Relaxed structures from a DFT study of Al on Ta's site in SrBi2Ta2O9 (Cmc21)

They can include metastable forms and reference structures, such as a clean host or a free molecule. Learned potentials proposed many of the starting structures, and made any amorphous part.

A periodic cell (AlBi36O162Sr18Ta35, charge +3, atomic moments summing to 0.9 μB), relaxed in r2SCAN:
252
Lattice="12.5713 8.3291 0 12.5713 -8.3291 0 0 0 -16.6749" pbc="T T T"
Bi 4.954 1.656 -16.556
Bi 17.601 4.298 -16.357
Bi 7.474 -1.196 -16.301
Bi 17.558 -1.194 -16.294
Bi 20.062 1.521 -16.331
Bi 7.481 4.326 -16.301
O 10.485 -2.703 -15.508
O 14.722 -2.737 -15.49
O 2.164 0.052 -15.474
O 22.969 0.053 -15.503
O 10.498 2.848 -15.494
O 14.849 2.878 -15.487
O 14.371 -5.6 -15.37
O 10.778 -5.503 -15.406
O 10.912 0.041 -15.395
O 14.303 0.048 -15.391
O 10.874 5.583 -15.403
O 14.228 5.596 -15.436
O 6.343 -2.772 -15.074
O 18.799 -2.738 -15.06
O 18.883 0.051 -15.095
O 6.157 2.752 -15.124
O 18.82 2.837 -15.1
O 5.967 -0.144 -14.98
O 12.517 -7.112 -14.16
Al 14.316 -7.097 -14.204
O 12.612 -1.645 -14.067
O 8.62 -1.015 -14.139
O 16.544 -1 -14.119
O 12.657 3.913 -14.091
O 8.603 4.487 -14.095
O 16.518 4.912 -14.096
Sr 12.556 -4.165 -14.042
Ta 10.463 -1.369 -14.019
Ta 14.679 -1.383 -14.01
Sr 12.584 1.391 -13.993
Ta 23.02 1.389 -14.025
O 21.151 1.724 -14.041
Ta 10.437 4.186 -14.016
Ta 14.629 4.222 -14.014
Sr 12.523 6.962 -14.028
Bi 7.607 -4.483 -13.54
Bi 5.245 -1.711 -13.511
Bi 20.093 -1.527 -13.53
Bi 7.483 1.215 -13.488
Bi 17.578 1.177 -13.48
Bi 17.638 -4.233 -13.445
O 3.184 2.109 -13.244
O 1.844 0.02 -12.791
O 14.61 -5.663 -12.709
O 14.778 -2.874 -12.738
O 10.509 -2.846 -12.727
O 23.093 -0.076 -12.733
O 10.527 2.723 -12.738
O 14.791 2.75 -12.729
O 10.85 -5.605 -12.631
O 14.306 -0.054 -12.615
O 10.887 -0.048 -12.629
O 10.889 5.516 -12.633
O 14.213 5.535 -12.637
O 6.393 -2.945 -12.293
O 18.85 -2.85 -12.309
O 6.243 -0.164 -12.344
O 18.882 -0.107 -12.311
O 6.272 2.658 -12.339
O 18.852 2.659 -12.291
O 3.952 -1.553 -11.799
O 12.719 -4.041 -11.442
Ta 2.053 -1.282 -11.367
O 8.622 1.065 -11.43
O 8.654 -4.534 -11.292
O 16.59 -4.463 -11.262
O 21.184 -1.736 -11.33
O 16.544 1.004 -11.325
O 12.608 1.645 -11.326
Sr 12.576 -6.934 -11.227
Ta 10.48 -4.19 -11.244
Sr 12.573 -1.388 -11.227
Ta 23.021 -1.394 -11.231
Ta 10.483 1.388 -11.249
Ta 14.684 1.394 -11.234
Sr 12.595 4.182 -11.205
O 12.603 7.178 -11.215
Ta 14.738 -4.056 -11.132
Bi 17.608 -1.196 -10.686
Bi 20.142 1.519 -10.709
Bi 17.663 4.245 -10.682
Bi 7.579 4.35 -10.657
Bi 7.576 -1.235 -10.646
Bi 4.998 1.599 -10.646
O 10.605 -2.714 -9.968
O 2.225 0.103 -9.989
O 23.035 0.099 -9.973
O 10.476 2.849 -9.957
O 14.328 -5.492 -9.878
O 14.703 -2.641 -9.916
O 10.878 0.066 -9.86
O 14.709 2.852 -9.943
O 10.854 5.618 -9.853
O 14.47 5.645 -9.899
O 10.933 -5.488 -9.848
O 14.293 0.071 -9.831
O 6.286 -2.658 -9.547
O 18.862 -2.666 -9.513
O 6.288 0.116 -9.536
O 18.893 0.104 -9.519
O 6.325 2.89 -9.506
O 18.88 2.866 -9.542
O 12.622 -7.188 -8.566
O 8.656 -1.053 -8.594
O 12.597 3.999 -8.581
O 8.641 4.536 -8.56
Ta 10.502 -6.917 -8.454
O 12.6 -1.598 -8.508
O 16.539 -0.971 -8.507
Ta 2.113 1.401 -8.455
O 3.979 1.797 -8.536
O 21.226 1.791 -8.545
Ta 10.506 4.188 -8.454
Ta 14.725 4.221 -8.48
O 16.595 4.477 -8.489
Sr 12.616 6.936 -8.466
Sr 12.587 -4.135 -8.408
Ta 10.527 -1.366 -8.447
Ta 14.681 -1.295 -8.386
Sr 12.594 1.451 -8.435
Bi 7.597 -4.338 -7.895
Bi 17.613 -4.304 -7.929
Bi 5.033 -1.559 -7.902
Bi 20.131 -1.529 -7.927
Bi 7.55 1.247 -7.924
Bi 17.592 1.24 -7.916
O 10.479 -2.844 -7.183
O 14.699 -2.813 -7.155
O 2.142 -0.054 -7.176
O 23.074 -0.062 -7.184
O 10.524 2.717 -7.176
O 14.651 2.746 -7.161
O 10.913 -5.595 -7.068
O 14.288 -5.577 -7.079
O 10.889 -0.039 -7.064
O 10.888 5.513 -7.067
O 14.303 5.535 -7.083
O 14.264 -0.002 -7.038
O 6.331 -2.854 -6.729
O 18.859 -2.847 -6.739
O 6.287 -0.089 -6.745
O 18.882 -0.075 -6.743
O 6.312 2.694 -6.749
O 18.858 2.702 -6.743
O 8.647 -4.54 -5.795
O 3.97 -1.755 -5.763
O 21.214 -1.756 -5.77
O 8.639 1.031 -5.777
O 16.537 1.034 -5.793
O 16.536 -4.535 -5.746
Ta 10.504 -4.16 -5.663
Ta 14.684 -4.162 -5.664
O 12.58 -3.899 -5.731
Ta 2.11 -1.391 -5.668
Ta 10.491 1.39 -5.664
O 12.588 1.641 -5.682
Sr 12.605 4.171 -5.658
Ta 10.496 6.934 -5.675
O 12.594 7.189 -5.735
Sr 12.587 -6.945 -5.647
Sr 12.598 -1.367 -5.61
Ta 14.686 1.428 -5.635
Bi 7.547 -1.213 -5.157
Bi 17.608 -1.206 -5.176
Bi 5.039 1.583 -5.171
Bi 20.116 1.554 -5.16
Bi 17.613 4.344 -5.181
Bi 7.574 4.356 -5.172
O 10.446 -2.685 -4.386
O 14.701 -2.702 -4.372
O 2.126 0.09 -4.395
O 23.025 0.089 -4.398
O 10.443 2.868 -4.395
O 14.744 2.885 -4.37
O 10.877 -5.489 -4.282
O 14.273 -5.498 -4.288
O 10.862 0.065 -4.271
O 14.33 0.069 -4.268
O 10.887 5.611 -4.285
O 14.294 5.614 -4.285
O 6.301 -2.676 -3.965
O 18.858 -2.675 -3.978
O 6.299 0.125 -3.973
O 18.874 0.093 -3.972
O 6.311 2.891 -3.981
O 18.839 2.873 -3.978
O 12.582 -1.601 -2.967
O 21.187 1.808 -2.979
O 12.587 3.916 -2.966
O 8.635 4.565 -2.977
O 12.555 -7.176 -2.949
Ta 10.467 -6.92 -2.9
Ta 14.674 -6.917 -2.893
Sr 12.587 -4.14 -2.856
Ta 10.484 -1.357 -2.879
Ta 14.689 -1.386 -2.85
O 8.627 -0.978 -2.917
O 16.549 -1.024 -2.937
Sr 12.602 1.394 -2.859
O 3.952 1.799 -2.945
Ta 10.485 4.176 -2.893
Ta 14.671 4.213 -2.856
O 16.534 4.622 -2.916
Sr 12.577 6.964 -2.873
Bi 17.582 -4.256 -2.484
Bi 7.535 -4.341 -2.418
Bi 4.964 -1.602 -2.388
Bi 20.131 -1.57 -2.385
Bi 7.546 1.211 -2.436
Bi 17.579 1.186 -2.403
O 10.512 -2.833 -1.602
O 14.66 -2.845 -1.576
O 2.111 -0.06 -1.613
O 22.987 -0.063 -1.606
O 10.474 2.708 -1.597
O 14.719 2.725 -1.594
O 10.855 -5.579 -1.508
O 14.245 -5.601 -1.509
O 10.903 -0.029 -1.486
O 14.286 -0.032 -1.493
O 10.892 5.516 -1.512
O 14.23 5.53 -1.508
O 6.258 2.712 -1.261
O 18.835 -2.868 -1.209
O 6.295 -2.835 -1.171
O 18.891 -0.062 -1.184
O 18.807 2.718 -1.193
O 6.231 0.006 -1.149
O 16.52 -4.6 -0.291
O 3.928 -1.808 -0.258
O 8.588 -4.495 -0.217
O 21.187 -1.848 -0.196
O 16.54 0.964 -0.21
O 12.548 7.22 -0.163
Sr 12.525 -6.93 -0.141
Ta 10.428 -4.174 -0.119
Ta 14.648 -4.249 -0.053
O 12.596 -3.982 -0.105
Ta 2.095 -1.363 -0.084
Sr 12.602 -1.421 -0.09
O 8.627 0.987 -0.13
Ta 10.471 1.369 -0.098
Ta 14.686 1.392 -0.093
O 12.624 1.655 -0.13
Sr 12.566 4.161 -0.108
Ta 10.463 6.918 -0.126

A periodic cell (AlBi36O162Sr18Ta35, charge +4), relaxed in r2SCAN:
252
Lattice="12.5713 8.3291 0 12.5713 -8.3291 0 0 0 -16.6749" pbc="T T T"
Bi 4.995 1.319 -16.658
Bi 7.541 -1.162 -16.379
Bi 17.578 -1.076 -16.44
Bi 20.101 1.651 -16.305
Bi 17.56 4.441 -16.288
Bi 7.574 4.532 -16.266
O 10.434 -2.674 -15.486
O 14.754 -2.704 -15.535
O 22.918 0.078 -15.496
O 10.489 2.848 -15.521
O 14.755 2.875 -15.501
O 10.774 -5.503 -15.383
O 10.941 0.037 -15.413
O 2.03 0.114 -15.38
O 14.413 0.052 -15.389
O 10.913 5.603 -15.41
O 14.237 5.62 -15.412
O 14.348 -5.576 -15.311
O 6.272 0.159 -15.24
O 6.328 -2.646 -15.098
O 18.864 0.081 -15.108
O 18.771 2.904 -15.087
O 18.721 -2.736 -15.014
O 5.911 2.686 -14.95
O 8.643 4.619 -14.187
O 12.644 -1.683 -14.081
Ta 14.56 -1.344 -14.054
O 8.633 -0.86 -14.052
O 21.093 1.822 -14.127
O 4.903 2.817 -14.056
O 12.598 3.933 -14.068
O 16.518 4.683 -14.118
O 12.427 -7.169 -14.019
Al 14.232 -6.967 -13.998
Sr 12.533 -4.219 -14.005
Ta 10.455 -1.333 -14.017
Ta 22.928 1.4 -13.985
Sr 12.611 1.451 -14.039
Ta 10.48 4.193 -14.024
Ta 14.676 4.222 -14.013
Sr 12.562 6.96 -14.001
O 16.606 -1.34 -13.894
Bi 7.497 -4.229 -13.564
Bi 5.037 -1.472 -13.554
Bi 20.128 -1.446 -13.504
Bi 17.683 1.324 -13.497
Bi 17.131 -3.398 -13.419
Bi 7.74 1.237 -13.412
O 14.772 -2.933 -12.848
O 10.433 2.689 -12.772
O 14.329 -5.673 -12.651
O 10.462 -2.816 -12.737
O 11.02 -0.058 -12.669
O 22.751 -0.11 -12.733
O 2.016 0.011 -12.739
O 14.746 2.741 -12.735
O 10.764 -5.598 -12.595
O 14.354 -0.05 -12.626
O 10.882 5.5 -12.638
O 14.259 5.55 -12.621
O 6.263 0.11 -12.366
O 6.294 -2.758 -12.342
O 18.77 -2.697 -12.268
O 18.957 0.033 -12.302
O 18.803 2.81 -12.335
O 6.911 2.912 -11.92
O 16.584 -4.312 -11.506
O 8.761 0.855 -11.456
O 12.629 -3.929 -11.391
O 3.962 -1.621 -11.373
O 12.616 1.655 -11.383
O 8.567 -4.409 -11.264
Ta 14.596 -4.265 -11.313
O 21.148 -2.101 -11.349
Ta 2.132 -1.289 -11.328
O 16.567 1.119 -11.259
Ta 10.591 1.377 -11.252
O 12.439 7.233 -11.346
Sr 12.56 -6.922 -11.217
Ta 10.406 -4.147 -11.237
Sr 12.606 -1.41 -11.191
Ta 14.693 1.422 -11.224
Sr 12.607 4.193 -11.23
Ta 10.5 6.921 -11.229
Bi 7.565 -1.154 -10.699
Bi 5.209 1.726 -10.745
Bi 20.13 1.665 -10.679
Bi 17.613 4.427 -10.745
Bi 17.512 -0.984 -10.643
Bi 7.37 4.524 -10.64
O 10.547 -2.685 -9.956
O 14.662 -2.7 -9.995
O 22.908 0.068 -9.965
O 10.542 2.823 -9.99
O 10.874 -5.467 -9.867
O 14.335 -5.494 -9.854
O 2.005 0.063 -9.925
O 10.952 0.055 -9.858
O 14.281 0.073 -9.869
O 14.627 2.876 -9.939
O 14.255 5.636 -9.876
O 10.89 5.621 -9.847
O 6.327 0.246 -9.576
O 6.277 -2.583 -9.522
O 18.757 -2.534 -9.483
O 18.892 0.21 -9.486
O 18.832 2.985 -9.546
O 6.284 3.071 -9.407
O 8.611 4.464 -8.887
O 8.648 -0.97 -8.617
O 16.518 -0.933 -8.568
O 3.973 1.726 -8.607
O 21.188 1.861 -8.569
O 12.527 -7.141 -8.54
Ta 10.472 -6.902 -8.455
O 12.601 -1.61 -8.483
Ta 14.664 -1.393 -8.476
Ta 10.496 -1.349 -8.45
Ta 2.138 1.406 -8.456
O 12.505 3.958 -8.49
Ta 10.518 4.17 -8.482
Ta 14.693 4.259 -8.478
O 16.528 4.588 -8.528
Sr 12.575 -4.151 -8.433
Sr 12.623 1.417 -8.414
Sr 12.579 6.988 -8.445
Bi 7.543 -4.263 -7.959
Bi 5.013 -1.489 -7.934
Bi 20.072 -1.415 -7.865
Bi 7.569 1.302 -7.875
Bi 17.561 1.324 -7.893
Bi 17.536 -4.242 -7.826
O 10.453 -2.82 -7.172
O 14.748 -2.85 -7.184
O 22.979 -0.041 -7.175
O 10.361 2.719 -7.195
O 14.665 2.761 -7.181
O 10.847 -5.574 -7.061
O 14.289 -5.592 -7.076
O 2.105 -0.034 -7.148
O 10.864 -0.022 -7.071
O 14.309 -0.027 -7.072
O 10.722 5.511 -7.085
O 14.255 5.545 -7.074
O 6.284 -2.808 -6.753
O 6.29 -0.058 -6.764
O 18.844 2.758 -6.758
O 18.851 -2.836 -6.743
O 18.839 -0.027 -6.74
O 6.268 2.711 -6.71
O 12.588 -3.905 -5.759
O 3.928 -1.739 -5.754
O 12.552 1.66 -5.77
O 12.536 7.188 -5.784
Sr 12.555 -6.928 -5.656
O 8.61 -4.505 -5.739
O 16.519 -4.549 -5.712
Ta 10.462 -4.154 -5.665
Ta 14.645 -4.16 -5.659
O 21.149 -1.702 -5.705
Ta 2.077 -1.367 -5.669
Ta 23.018 -1.371 -5.664
O 8.615 1.019 -5.744
O 16.542 1.088 -5.746
Ta 10.482 1.402 -5.669
Ta 14.67 1.411 -5.671
Sr 12.571 4.191 -5.663
Sr 12.594 -1.363 -5.649
Bi 7.559 -1.197 -5.202
Bi 5.018 1.605 -5.159
Bi 20.139 1.627 -5.158
Bi 17.582 4.355 -5.223
Bi 17.549 -1.158 -5.112
Bi 7.547 4.376 -5.127
O 10.468 -2.678 -4.383
O 14.691 -2.684 -4.401
O 2.063 0.078 -4.353
O 23.021 0.099 -4.386
O 10.469 2.881 -4.399
O 14.65 2.883 -4.38
O 10.872 -5.476 -4.281
O 14.261 -5.497 -4.268
O 10.871 0.078 -4.284
O 14.292 0.079 -4.294
O 10.865 5.622 -4.287
O 14.233 5.632 -4.287
O 6.288 -2.663 -4.001
O 18.837 -2.637 -3.967
O 6.288 0.105 -3.995
O 18.885 0.12 -3.958
O 18.822 2.902 -3.982
O 6.307 2.873 -3.943
O 12.584 -1.6 -2.976
O 8.633 -0.961 -2.96
O 16.527 -1.006 -2.981
O 21.177 1.83 -3.019
O 8.614 4.556 -2.982
O 16.518 4.623 -3.019
O 12.525 -7.161 -2.922
Ta 10.456 -6.904 -2.881
Ta 14.639 -6.901 -2.865
Ta 14.665 -1.392 -2.858
Ta 10.483 -1.348 -2.892
Sr 12.603 1.424 -2.894
O 3.929 1.78 -2.879
O 12.577 3.966 -2.918
Ta 10.476 4.203 -2.889
Ta 14.654 4.259 -2.884
Sr 12.562 -4.134 -2.842
Sr 12.565 6.981 -2.848
Bi 4.992 -1.592 -2.509
Bi 20.086 -1.518 -2.465
Bi 7.566 1.26 -2.504
Bi 7.524 -4.287 -2.408
Bi 17.603 1.309 -2.449
Bi 17.555 -4.32 -2.336
O 10.5 -2.81 -1.584
O 14.635 -2.841 -1.591
O 22.924 -0.055 -1.596
O 2.06 -0.017 -1.552
O 10.493 2.717 -1.611
O 14.745 2.746 -1.616
O 10.83 -5.569 -1.489
O 14.21 -5.583 -1.484
O 10.932 -0.018 -1.513
O 14.291 -0.02 -1.503
O 10.842 5.536 -1.508
O 14.307 5.563 -1.484
O 6.261 -0.043 -1.275
O 6.271 -2.789 -1.222
O 18.829 -2.794 -1.183
O 18.871 -0.036 -1.237
O 6.269 2.635 -1.19
O 18.81 2.751 -1.215
O 16.508 -4.575 -0.282
O 8.58 -4.496 -0.189
O 8.658 0.982 -0.22
O 16.555 1 -0.229
Ta 14.692 1.445 -0.159
O 12.501 7.232 -0.157
Sr 12.526 -6.911 -0.067
Ta 10.443 -4.16 -0.092
O 12.559 -3.963 -0.071
O 21.17 -1.905 -0.078
O 3.954 -1.613 -0.114
Sr 12.595 -1.425 -0.147
Ta 23.053 -1.381 -0.097
Ta 10.483 1.38 -0.129
O 12.649 1.642 -0.138
Sr 12.583 4.193 -0.107
Ta 14.668 -4.265 -0.019
Ta 2.106 -1.285 -0.012

A periodic cell (AlBi16O72Sr8Ta15, charge +4), relaxed in r2SCAN with forces of up to 0.12 eV/Å left:
112
Lattice="0 0 -11.1166 0 11.1055 -5.5583 12.5713 -2.7764 0" pbc="T T T"
O 1.702 8.446 -15.418
O 10.62 8.399 -15.432
O 6.284 8.326 -15.062
O 0.036 6.713 -14.124
Sr 12.491 6.884 -14.066
Ta 2.072 6.968 -14.055
O 3.947 7.649 -14.103
Ta 10.461 4.161 -14.005
O 8.59 4.511 -14.034
Bi 4.967 3.889 -13.469
Bi 7.507 6.655 -13.461
Bi 5.197 9.442 -13.534
O 10.477 2.718 -12.701
O 1.747 2.772 -12.683
O 2.174 5.551 -12.727
O 1.646 8.336 -12.666
O 10.461 8.282 -12.721
O 10.863 5.522 -12.645
O 6.295 2.666 -12.251
O 6.241 8.164 -12.258
O 6.218 5.428 -12.205
O 3.779 9.959 -12.064
O 8.624 0.975 -11.311
Sr 0.037 1.405 -11.272
O 3.935 3.698 -11.28
O 0.01 4.416 -11.323
O 8.578 6.552 -11.291
Ta 1.955 9.767 -11.334
O 0.032 10.008 -11.301
Ta 10.477 1.352 -11.225
Ta 2.064 4.166 -11.207
Sr 0.01 6.931 -11.237
Ta 10.405 6.932 -11.236
Bi 7.371 -1.314 -10.831
Bi 4.818 1.586 -10.677
Bi 7.496 4.2 -10.748
Bi 4.963 6.884 -10.62
O 2.385 0.251 -10.003
O 2.147 5.652 -9.956
O 1.94 8.479 -9.951
O 1.61 2.846 -9.87
O 10.469 2.807 -9.917
O 10.868 5.61 -9.888
O 10.455 8.379 -9.937
O 10.924 -0.03 -9.832
O 6.325 2.745 -9.479
O 6.264 8.258 -9.525
O 5.951 -0.166 -9.418
O 6.039 5.361 -9.445
Al 2.18 1.687 -8.6
O 3.965 2.144 -8.588
O 8.627 4.555 -8.552
O 0.028 6.837 -8.637
O 8.513 -1.096 -8.478
Ta 10.482 4.213 -8.475
Sr 0.004 4.257 -8.475
O 3.988 7.239 -8.47
Ta 10.308 -1.367 -8.439
Ta 2.084 7.027 -8.429
Sr 0.026 9.76 -8.438
O 0.487 0.883 -8.153
Bi 7.585 1.1 -7.868
Bi 5.217 3.805 -7.89
Bi 7.579 6.699 -7.868
Bi 4.918 9.416 -7.884
O 1.701 0.231 -7.462
O 10.577 2.758 -7.162
O 1.782 2.875 -7.174
O 10.573 8.308 -7.152
O 10.938 -0.052 -7.141
O 1.953 5.626 -7.146
O 10.889 5.563 -7.088
O 1.739 8.388 -7.128
O 6.297 -0.223 -6.752
O 6.283 5.348 -6.77
O 6.394 2.569 -6.688
O 6.294 8.184 -6.686
O 4.029 4.013 -6.116
O 8.665 1 -5.892
Ta 2.086 4.144 -5.805
O 8.637 6.695 -5.827
O 3.964 9.254 -5.784
Ta 10.503 1.398 -5.692
Sr 0.053 1.463 -5.689
O 0.038 4.401 -5.674
Sr 0.052 6.985 -5.699
Ta 10.506 6.953 -5.685
O 0.067 9.995 -5.692
Ta 2.139 9.841 -5.59
Bi 7.524 -1.404 -5.071
Bi 5.016 1.378 -5.075
Bi 4.916 7.039 -5.143
Bi 7.521 4.229 -5.041
O 2.199 0.157 -4.522
O 10.413 2.817 -4.372
O 2.283 5.702 -4.414
O 10.845 0.039 -4.324
O 1.885 2.891 -4.341
O 10.81 5.566 -4.325
O 6.249 -0.02 -3.978
O 6.283 2.796 -3.945
O 6.22 5.583 -3.937
O 8.609 -1.083 -2.955
O 0.059 1.207 -3.037
O 4.017 1.726 -2.967
Ta 10.483 -1.357 -2.914
Ta 2.118 1.415 -2.924
Sr 0.039 4.163 -2.913
Bi 7.513 1.15 -2.312
O 2.135 -0.042 -1.657
O 10.884 -0.023 -1.537
O 6.2 -0.148 -1.174

A periodic cell (AlBi36O162Sr18Ta35, charge +4), relaxed in r2SCAN:
252
Lattice="12.5713 8.3291 0 12.5713 -8.3291 0 0 0 -16.6749" pbc="T T T"
Bi 7.417 -1.265 -16.358
Bi 19.948 1.467 -16.417
Bi 7.387 4.244 -16.374
Bi 17.555 4.292 -16.357
Bi 17.415 -1.173 -16.334
Bi 4.807 1.61 -16.276
O 10.421 -2.766 -15.47
O 14.691 -2.707 -15.496
O 2.397 0.238 -15.549
O 10.462 2.83 -15.476
O 14.84 2.906 -15.519
O 10.881 -5.599 -15.365
O 14.142 -5.519 -15.411
O 10.815 0.032 -15.414
O 14.231 0.083 -15.41
O 23.194 0.057 -15.411
O 10.826 5.565 -15.409
O 14.303 5.663 -15.392
O 6.33 -2.81 -15.071
O 18.819 -0.043 -15.138
O 6.312 2.728 -15.096
O 18.759 2.774 -15.108
O 18.547 -2.97 -14.987
O 5.938 -0.198 -14.996
O 3.962 2.133 -14.177
Al 14.755 -6.664 -14.144
O 12.541 -1.603 -14.14
O 16.475 -0.974 -14.141
O 12.662 3.947 -14.105
O 16.531 4.886 -14.066
Sr 12.54 -4.121 -14.009
Ta 10.459 -1.39 -14.015
Ta 14.614 -1.342 -14.027
O 8.593 -1.052 -14.043
Sr 12.521 1.415 -14.019
Ta 22.85 1.396 -13.986
O 21.052 1.627 -13.975
Ta 10.372 4.172 -14.017
Ta 14.638 4.212 -14.019
O 8.554 4.474 -14.045
Sr 12.491 6.854 -14.048
O 13.094 -7.501 -13.688
Bi 7.494 -4.455 -13.518
Bi 17.808 -4.543 -13.478
Bi 5.206 -1.688 -13.539
Bi 19.988 -1.626 -13.544
Bi 17.546 1.129 -13.502
Bi 7.662 1.039 -13.428
O 1.744 0.202 -12.991
O 10.913 -5.642 -12.677
O 14.328 -5.483 -12.734
O 10.519 -2.858 -12.718
O 14.558 -2.712 -12.686
O 23.097 -0.054 -12.72
O 14.234 0.031 -12.661
O 10.498 2.717 -12.73
O 14.785 2.766 -12.731
O 10.882 -0.052 -12.639
O 10.86 5.509 -12.634
O 14.227 5.537 -12.629
O 6.298 -2.965 -12.291
O 18.805 -2.989 -12.332
O 6.303 -0.238 -12.329
O 18.839 -0.17 -12.329
O 6.405 2.553 -12.271
O 18.789 2.633 -12.266
O 3.808 -1.22 -12.001
O 16.586 -4.39 -11.684
O 8.636 -4.591 -11.381
Ta 14.654 -4.208 -11.358
O 21.138 -1.703 -11.393
O 8.643 0.976 -11.412
O 12.6 -3.975 -11.267
O 16.519 0.972 -11.326
O 12.569 1.659 -11.309
Ta 14.552 6.965 -11.284
O 12.622 7.202 -11.279
Sr 12.617 -6.899 -11.241
Ta 10.462 -4.187 -11.235
Sr 12.596 -1.421 -11.232
Ta 22.966 -1.407 -11.25
Ta 10.517 1.369 -11.228
Ta 14.675 1.382 -11.244
Sr 12.558 4.158 -11.222
Bi 17.54 -1.267 -10.663
Bi 20.095 1.457 -10.722
Bi 7.593 -1.337 -10.63
Bi 5.03 1.427 -10.627
Bi 17.632 4.158 -10.648
Bi 7.55 4.257 -10.629
O 2.21 0.137 -10.067
O 10.432 -2.732 -9.959
O 14.738 -2.698 -9.964
O 23.036 0.047 -9.954
O 10.437 2.838 -9.951
O 14.694 2.877 -9.975
O 10.87 -5.525 -9.864
O 14.45 -5.477 -9.887
O 10.876 0.042 -9.854
O 14.27 0.066 -9.856
O 10.84 5.613 -9.876
O 14.502 5.68 -9.899
O 6.288 0.032 -9.551
O 6.277 -2.737 -9.545
O 18.829 -2.722 -9.521
O 18.853 0.052 -9.527
O 6.283 2.841 -9.523
O 18.847 2.796 -9.527
O 12.636 -7.162 -8.594
O 12.566 -1.65 -8.555
O 8.628 -1.038 -8.562
O 12.592 3.992 -8.61
Ta 10.48 -6.933 -8.468
Sr 12.62 -4.183 -8.473
Ta 14.667 -1.401 -8.482
O 16.527 -1.006 -8.544
Ta 2.125 1.39 -8.468
O 4.013 1.682 -8.532
O 21.2 1.722 -8.543
O 16.566 4.438 -8.479
O 8.627 4.519 -8.546
Ta 10.502 -1.386 -8.442
Sr 12.588 1.406 -8.425
Ta 10.493 4.179 -8.448
Ta 14.701 4.151 -8.433
Sr 12.568 6.946 -8.434
Bi 7.583 -4.377 -7.875
Bi 17.597 -4.362 -7.902
Bi 5.021 -1.609 -7.875
Bi 20.104 -1.571 -7.93
Bi 7.569 1.187 -7.879
Bi 17.575 1.188 -7.916
O 10.465 -2.847 -7.165
O 14.672 -2.842 -7.163
O 2.12 -0.108 -7.232
O 23.111 -0.061 -7.166
O 10.517 2.721 -7.17
O 14.641 2.702 -7.177
O 10.897 -5.603 -7.089
O 14.321 -5.607 -7.086
O 10.87 -0.049 -7.072
O 14.262 -0.047 -7.076
O 10.884 5.511 -7.071
O 14.276 5.506 -7.093
O 6.331 -2.896 -6.719
O 18.838 -2.885 -6.735
O 6.273 -0.122 -6.738
O 18.858 -0.121 -6.737
O 18.856 2.642 -6.739
O 6.318 2.67 -6.722
O 8.642 -4.582 -5.797
O 3.959 -1.789 -5.781
O 21.204 -1.757 -5.784
O 8.632 1.025 -5.799
O 16.516 1.001 -5.754
Sr 12.581 -6.954 -5.664
O 16.533 -4.53 -5.74
Ta 10.502 -4.186 -5.675
Ta 14.679 -4.173 -5.668
O 12.568 -3.937 -5.745
Sr 12.583 -1.402 -5.651
Ta 10.491 1.379 -5.654
O 12.557 1.621 -5.718
Ta 10.48 6.928 -5.665
Ta 14.668 6.931 -5.677
O 12.597 7.174 -5.723
Ta 14.66 1.358 -5.647
Sr 12.592 4.158 -5.629
Bi 17.572 -1.248 -5.178
Bi 5.023 1.537 -5.158
Bi 20.106 1.515 -5.172
Bi 7.534 -1.245 -5.123
Bi 7.535 4.323 -5.148
Bi 17.595 4.311 -5.143
O 10.444 -2.723 -4.369
O 14.676 -2.711 -4.375
O 2.154 0.099 -4.435
O 23.013 0.061 -4.369
O 14.668 2.846 -4.392
O 10.44 2.854 -4.37
O 10.868 -5.52 -4.285
O 14.263 -5.505 -4.299
O 10.852 0.038 -4.28
O 14.259 0.037 -4.277
O 10.876 5.603 -4.28
O 14.302 5.602 -4.29
O 18.827 -2.688 -3.959
O 6.266 0.094 -3.97
O 18.838 0.07 -3.975
O 18.847 2.833 -3.974
O 6.278 2.875 -3.958
O 6.304 -2.713 -3.947
O 12.58 -7.197 -2.966
O 16.504 -0.987 -2.961
O 3.952 1.816 -2.964
O 16.55 4.535 -2.957
Ta 10.472 -6.93 -2.891
Ta 14.664 -6.922 -2.902
Sr 12.567 -4.157 -2.877
O 12.557 -1.637 -2.938
Ta 10.463 -1.381 -2.877
Ta 14.648 -1.387 -2.862
O 8.613 -0.991 -2.933
Sr 12.573 1.418 -2.868
O 21.189 1.776 -2.933
O 12.563 3.952 -2.926
Ta 10.468 4.193 -2.882
Ta 14.679 4.218 -2.856
O 8.618 4.586 -2.943
Sr 12.605 6.944 -2.838
Bi 17.513 1.189 -2.474
Bi 7.542 -4.378 -2.408
Bi 17.546 -4.36 -2.433
Bi 4.969 -1.587 -2.373
Bi 20.066 -1.562 -2.396
Bi 7.511 1.205 -2.37
O 10.43 -2.842 -1.568
O 14.684 -2.848 -1.583
O 2.145 -0.074 -1.647
O 23.063 -0.035 -1.552
O 10.441 2.733 -1.586
O 14.702 2.698 -1.62
O 10.892 -5.592 -1.508
O 14.245 -5.594 -1.524
O 10.874 -0.021 -1.503
O 14.244 -0.038 -1.502
O 14.313 5.518 -1.502
O 10.86 5.554 -1.482
O 18.795 -2.834 -1.164
O 6.231 -0.088 -1.184
O 18.803 -0.047 -1.215
O 6.269 2.743 -1.167
O 18.762 2.705 -1.209
O 6.309 -2.855 -1.145
O 16.464 -4.665 -0.173
O 8.614 -4.603 -0.214
O 12.55 -3.922 -0.163
O 3.972 -1.817 -0.248
O 16.491 0.919 -0.205
O 8.583 1.021 -0.191
Sr 12.568 -6.96 -0.135
Ta 10.443 -4.206 -0.109
Ta 14.604 -4.206 -0.078
O 21.174 -1.666 -0.126
Sr 12.543 -1.394 -0.104
Ta 23.011 -1.394 -0.104
Ta 10.43 1.377 -0.116
Ta 14.637 1.404 -0.113
O 12.587 1.679 -0.14
Sr 12.588 4.213 -0.106
O 12.652 7.207 -0.121
Ta 2.15 -1.272 -0.022
